Volume: theory against experiment

Sn2H3CPO3Cl2 (P-1). Calculations give 15.88 Å³/atom with r2SCAN+rVV10. Measurements give 16.33 Å³/atom (293 K, diffraction).

CaAgSb (Pnma). Calculations give 23.1 Å³/atom with LDA, 24.97 Å³/atom with r2SCAN and 25.34 Å³/atom with PBE. Experiment gives 24.75 Å³/atom (diffraction).

Ge3C6O6N2H14 (P21212). Calculations give 9.21 Å³/atom with r2SCAN+rVV10 and 9.27 Å³/atom with HSE06+D3. Experiment gives 9.65 Å³/atom (295 K, diffraction).

Tl3TaS4 (I-43m). Calculations give 30.15 Å³/atom with PBE, 26.01 Å³/atom with LDA and 29.7 Å³/atom with HSE06. Experiment gives 28.20 Å³/atom (diffraction).

AgAsSe2 (R-3m). Calculations give 21.49 Å³/atom with PBE0, 21.48 Å³/atom with HSE06 and 20.14 Å³/atom with LDA. In the lab it is 22.54 Å³/atom (diffraction).

ScNi (Pm-3m). Calculations give 15.57 Å³/atom with r2SCAN, 15.91 Å³/atom with PBE and 15.23 Å³/atom with PBEsol. Measurements give 15.94 Å³/atom (diffraction).

C8H16N2O8S2 (P-1). Calculations give 9.015 Å³/atom with rVV10, 9.056 Å³/atom with HSE06+D3 and 8.875 Å³/atom with PET-MAD-S 1.6+D3(BJ) (machine-learned potential). Measurements give 9.32 Å³/atom (295 K, diffraction).

ZrGe2 (Cmcm). Calculations give 18.05 Å³/atom with HSE06, 17.59 Å³/atom with LDA and 18.47 Å³/atom with PBE. In the lab it is 17.78 Å³/atom (diffraction).

SrAgBi (P63/mmc). Calculations give 30.95 Å³/atom with PBE, 30.26 Å³/atom with r2SCAN and 29.03 Å³/atom with PBEsol. Measurements give 29.10 Å³/atom (diffraction).

BaHI3O9 (P21/c). Calculations give 15.47 Å³/atom with r2SCAN. In the lab it is 15.30 Å³/atom (296 K, diffraction).

Y5Fe2Te2 (Cmcm). Calculations give 25.72 Å³/atom with r2SCAN and 25.35 Å³/atom with r2SCAN+rVV10. Measurements give 25.20 Å³/atom (diffraction).

β-ZrPt. Calculations give 18.67 Å³/atom with r2SCAN, 18.2 Å³/atom with PBEsol and 17.76 Å³/atom with LDA. In the lab it is 18.13 Å³/atom (diffraction).